hafnium zirconium niobium oxide (HfZr$_{2}$NbO$_{8}$) (P-4m2, #115), +2% strain applied along the [100] axis by MACE-MPA-0 (machine-learned potential) -> ΔE vs. the undeformed cell 2.373 meV/atom, applied uniaxial stress (σ > 0 for tension) 3.302 GPa
mercury zinc sulfide (HgZn$_{3}$S$_{4}$) (P3m1, #156), (0001)-plane biaxial strain: +1.5% by DFT-LDA -> calculated smallest direct gap 0.734 eV
Na$_{2}$Bi$_{2}$S$_{3}$Se (Imm2, #44) by GGA-PBE -> maximum distance from Na to its first-shell neighbors 3.176 Å
L10 CoPt (P4/mmm, #123) by GGA-PBE -> electronic DOS in a window of about ±0.2 eV centered on the Fermi energy 1.139 states/eV per atom, mean Fermi speed 3.794 10⁵ m/s, spin polarisation of the electronic states near the Fermi level -64.51 %, maximum site-projected spin moment 1.905 μB; vs expt.: ordered moment = 1.7 μB (for Co, on a powder)
Si (Pm-3m) by GGA-PBE -> highest zone-center phonon frequency of the computed cell 247.1 cm⁻¹
Nb3VC2 (P3m1) by HSE06+D3(BJ) -> calculated energy band gap 0.00 eV
PtNiGe2 (Pmc21), -1.6% biaxial strain in the (001) plane by LAK -> electronic DOS in a window of about ±0.2 eV centered on the Fermi energy 0.257 states/eV per atom
intermetallic PdFe (R-3m, #166) by EAM (force field) (remark: not the ground state) -> Voigt–Reuss–Hill shear modulus 51.41 GPa, VRH-averaged elastic modulus E 139.1 GPa, C$_{11}$ 255.0 GPa, C$_{12}$ 127.7 GPa, C$_{13}$ 99.94 GPa, C$_{33}$ 251.5 GPa
indium aluminum nitride (InAl$_{3}$N$_{4}$) (P3m1, #156), at 2 GPa by GGA-PBEsol -> a-axis length 3.195 Å, c-axis lattice parameter 10.42 Å, D$_{calc}$ 4.537 g/cm^3, average distance from each atom to its closest neighbor 1.908 Å, d$_{min}$(N–first shell) 1.867 Å, maximum distance from N to its first-shell neighbors 2.175 Å
cobalt nickel silicide (Co$_{2}$NiSi$_{6}$) (I4/mmm, #139), +2% strain applied along the [110] axis by PET-OMAD-S (machine-learned potential) -> ΔE vs. the undeformed cell 2.604 meV/atom, applied uniaxial stress (σ > 0 for tension) 3.160 GPa
YSc6InN8 (Cmmm) by GGA-PBE -> maximum distance from Sc to its first-shell neighbors 2.308 Å
Sn$_{3}$Ge$_{4}$Se$_{4}$Te$_{3}$ (R3m, #160) by GGA-PBEsol -> a-axis length 4.143 Å, c-axis lattice parameter 72.27 Å, D$_{calc}$ 6.240 g/cm^3, average distance from each atom to its closest neighbor 2.846 Å, d$_{min}$(Ge–first shell) 2.734 Å, maximum distance from Ge to its first-shell neighbors 3.045 Å